Calculations on RbCs2As (space group Fm-3m, cubic) with r²SCAN (remark: without LO-TO splitting) yield a highest Γ-point phonon frequency of 84 cm^-1.
In experiments on unstrained Al4SiC4 (P63mc), the volume is 11.20 Å³/atom (298 K, diffraction). With PBE0, we obtain for Al4SiC4 (space group P63mc) (+3% uniaxial strain along [1-100]) an atomic volume of 11.3 Å³ per atom.
With HSE, we obtain for CsRb2YI6 (space group R3, rhombohedral) (remark: doubtful) a m_e* of 3.09 m_0.
With PET-OMat-S (machine-learned potential), we obtain for Ti2NiAl9 (space group P-1) a bulk modulus B_0 of 96 GPa.